DFT results

LDA run on trigonal CaZn2Sb2 [P-3m1], (11-20) surface, 4.4 Å thin film finished: average nearest-neighbour interatomic distance = 2.695 angstrom, height difference between the highest and lowest nuclei in the film = 2.748 angstrom, smallest interatomic separation = 2.602 angstrom
PBE+D3 run on hexagonal GaTe finished: calculated energy gap = 0.00 eV; vs lab value: GaTe (P63/mmc): smallest direct gap = 1.45 eV (film, optical transmission)